According to r²SCAN, ScFe3Si2 (space group Pmmn) has a formation energy per atom of -0.4 eV atom⁻¹.
Experiment gives NaMnAsO4 (Pnma) a volume of 12.76 Å³/atom (diffraction). At the r2SCAN+U level, orthorhombic NaMnAsO4 (space group Pnma, no. 62) shows a volume of 13 A^3/atom.
According to r2SCAN+U, 4H-strontium manganite (space group P6_3/mmc, no. 194) has a mass density of 5.42 g cm⁻³ and an energy relative to competing phases of -30 meV per atom.
According to r²SCAN, a (111)-oriented surface of tetragonal Ti2ZnIn (space group P4/mmm, no. 123) has a surface energy γ of 1.5 J/m2.
At the an optimally tuned hybrid level, rhombohedral Li3ScO3 (space group R-3, no. 148) shows a calculated electronic band gap of 7.8 eV.
According to r²SCAN, monoclinic Ba6In2O (space group P2_1/c, no. 14) has a mass density of 4.91 g cm⁻³, an energy relative to competing phases of 25 meV per atom, an E_coh of 3.12 eV atom⁻¹ and a density of states at the Fermi energy of 0.79 per eV per atom.
According to r²SCAN, tetragonal CuZn2AlTe4 (space group I-42m, no. 121) has an ε_inf of 8.23, a frequency of the lowest-lying optic mode at the zone centre of 60 cm⁻¹, a highest Γ-point phonon frequency including LO–TO splitting of 316 cm⁻¹ and an average polar-mode frequency ⟨ω⟩ of 184 cm⁻¹.
At the r2SCAN+rVV10 level, KAgZrTe3 (space group P21/m) shows a shear modulus G of 16 GPa and a Young's modulus E of 40 GPa.
According to phonons alone in r2SCAN, at 300 K, orthorhombic LaPtAl4 (space group Cmcm, no. 63) has an electron mean free path λ at room temperature (r2SCAN) of 7.9 nm.
At the HSE06 level, orthorhombic yttrium diselenide (space group Immm, no. 71) shows a calculated electronic band gap of 0.9 eV.
According to r²SCAN, the (211) surface of V3Re (space group Fm-3m) has a surface energy γ of 3.4 J/m2.
At the DD-r2SCANH with spin-orbit coupling level, monoclinic Zn2Al2S5 (space group P2_1, no. 4) shows a calculated electronic band gap of 5.1 eV.